r2SCAN+rVV10 predicts that BaAg₃Al₂ in #191 has an incompressibility of 69 GPa. r2SCAN+rVV10 predicts that AuInTe2 in Ibam has an incompressibility of 23 GPa. r2SCAN+rVV10 gives KAg₂PS₄ in #121 an incompressibility of 45 GPa. r²SCAN predicts that Ca₃Co₂O₆ in #167 has an incompressibility of 146 GPa. When Ca3Co2O6 (R-3c) is measured, the bulk modulus is 154 GPa (powder, 295 K, synchrotron XRD in a diamond anvil cell to 32 GPa). r2SCAN+rVV10 predicts that PtIrTe₃ in #166 has an incompressibility of 66 GPa. r²SCAN gives K₃Tl₃Bi₂ in #63 an incompressibility of 15 GPa. r²SCAN gives strontium nitrate in #205 an incompressibility of 37 GPa. When it is measured, the bulk modulus is 33.7 GPa (at 293 K). r²SCAN predicts that Ti₃V₂Mn₃ in #71 has an incompressibility of 101 GPa. r²SCAN predicts that PbIn₃O₆ in #148 has an incompressibility of 149 GPa. r2SCAN+U predicts that MnVSbO6 in P21/c has an incompressibility of 122 GPa. r2SCAN+U gives MnTi₂O₆ in #12 an incompressibility of 221 GPa. r²SCAN predicts that Rb₂Li₂GeO₄ in #2 has an incompressibility of 48 GPa. r²SCAN gives Li₂Cd₅O₅ in #38 an incompressibility of 83 GPa. r²SCAN predicts that γ-silicon nitride in #227 has an incompressibility of 322 GPa. In the lab, it shows a bulk modulus of 308 GPa (γ). r²SCAN predicts that LaNb₈O₁₄ in #55 has an incompressibility of 202 GPa. r²SCAN predicts that Sr₅Ni₂Sb in #140 has an incompressibility of 30 GPa.